Calculated properties

GGA-PBEsol gives CsK2I3 [P-3m1] (remark: without LO-TO splitting) a top optical phonon of 123 cm⁻¹. PET-OMat-S (machine-learned potential) predicts that As3 In4 N1 [R3m] (-2.4% biaxial strain parallel to (0001)) (remark: without LO-TO splitting) has a top optical phonon of 466 cm⁻¹. HSE06 hybrid DFT predicts that Sc4As3Se [Cmmm] (on the lattice of Sc4Sb3Se) (remark: without LO-TO splitting) has a top optical phonon of 229 cm⁻¹. r2SCAN meta-GGA predicts that ordered Ga₀.₂₅Sc₀.₂₅In₀.₅N [Cm] (-1% biaxial strain parallel to (100)) (remark: without LO-TO splitting) has a top optical phonon of 633 cm⁻¹. r2SCAN meta-GGA gives chalcopyrite-type ZnSnSb₂ (+1.5% biaxial strain parallel to (110)) (remark: without LO-TO splitting) a top optical phonon of 192 cm⁻¹. r2SCAN meta-GGA predicts that Cd2 Mg4 S3 Se3 [P3m1] (remark: without LO-TO splitting) has a top optical phonon of 380 cm⁻¹. r2SCAN meta-GGA gives chalcopyrite ZnGeSb₂ (+1.5% biaxial strain parallel to (001)) (remark: without LO-TO splitting) a top optical phonon of 222 cm⁻¹. Experimentally, unstrained KNbO3 (orthorhombic perovskite, Amm2) has a highest zone-centre phonon of 602 cm⁻¹ (ceramic, 300 K, Raman scattering). DFT-LDA predicts that KNbO3 [P4mm] (+2% uniaxial strain along [001]) (remark: without LO-TO splitting) has a top optical phonon of 594 cm⁻¹.